triclinic GaIn₃S₃Se₃ in #1
functional: GGA-PBE
volume: 23.8 Å³ per atom

δ-WN in P-6m2
functional: GGA-PBEsol
volume: 10.1 Å³ per atom
experiment: volume 10.23 Å³/atom (diffraction)